| Formula | Symmetry | System | Theory | Calculated band gap [eV] | experiment |
|---|---|---|---|---|---|
| PbCd2S3 | I4/mmm | on the lattice of Cd2HgS3 | HSE | 0.00 | - |
| Hg3GeS2Se2 | Cmmm | - | r²SCAN | 0.00 | - |
| γ-lithium phosphate | - | +2% biaxial strain in the (010) plane | r2SCAN+D3(BJ)-ATM | 6.60 | unstrained Li3PO4 (Pnma): optical gap 8.16 eV (single crystal, 293 K, optical absorption edge at K = 100 cm-1) |
| TiIn2F6 | P-3m1 | - | HSE | 4.03 | - |
| Cd2RbCsSbP | P-3m1 | - | SOGGA | 0.00 | - |
| Pb2CaB2Se6 | C2/m | - | r²SCAN | 0.96 | - |
| CoPt4Ge3 | I4/mmm | - | GGA-PBEsol | 0.00 | - |
| IrGe4 | P3121 | -4.5% biaxial strain in the (0001) plane | vdW-DF-cx | 0.00 | - |
| HgMgSi2As4 | Aem2 | - | HSE | 0.76 | - |
| SnZrPb2O6 | Pm | - | LDA | 2.42 | - |
| wurtzite indium arsenide | - | -0.8% biaxial strain in the (10-10) plane | HSE | 0.51 | InAs (wurtzite, P63mc): band gap 0.48 eV (nanostructure, 10 K, polarized photocurrent spectroscopy) |
| SnGe3Se2Te2 | R3m | -0.75% uniaxial strain along [1-100] | LDA | 0.37 | - |
| ZrAs2O6F2 | P-3m1 | +2.4% uniaxial strain along [0001] | evGW0@r2SCAN | 7.37 | - |
| CrIr2 | C2/m | - | AM05 | 0.00 | - |
| PtNa2O3 | C2/m | - | vdW-DF3-opt2 | 1.44 | - |
| PbV2 | I4/mmm | - | LDA | 0.00 | - |